Computed values

Zr2Cu2Au [P4/mbm]; DFT-r2SCAN; formation enthalpy -0.33 eV atom⁻¹
SrLiCsI4 [#11]; r2SCAN+rVV10; formation enthalpy -1.73 eV atom⁻¹
Ti13Co8Al9 [R3m]; DFT-r2SCAN; formation enthalpy -0.50 eV atom⁻¹
In4Ag3 [#191]; DFT-r2SCAN; formation enthalpy 0.03 eV atom⁻¹
ULa2Na3S6 [#12]; DFT-r2SCAN; formation enthalpy -2.00 eV atom⁻¹
V4MnAl [C2/m]; DFT-r2SCAN; formation enthalpy -0.14 eV atom⁻¹
GaPt [#194]; DFT-r2SCAN; formation enthalpy -0.71 eV atom⁻¹ [measured: GaPt (P213): formation enthalpy = -115 kJ/mol (give or take 0.024, by direct synthesis calorimetry)]
Sn4IrRh3Ca2 [#115]; DFT-r2SCAN; formation enthalpy -0.61 eV atom⁻¹